## hexagonal SnTi2 (space group P6_3/mmc, hexagonal), -1% equibiaxial strain in (0001)
PBEsol results
mean atomic volume: 17 Å3/atom
expt.: unstrained SnTi2 (P63/mmc): volume = 17.81 Å³/atom (diffraction)

## tetragonal GaMnCu2Se4 (space group I-4, tetragonal), +1.6% equibiaxial strain in (001)
PBEsol results
electronic density of states near the Fermi level (within about 0.2 eV): 0.353 states/eV per atom
DOS spin polarization near E_F: 98.51 %
largest local spin magnetic moment μ_spin: 4.069 Bohr magnetons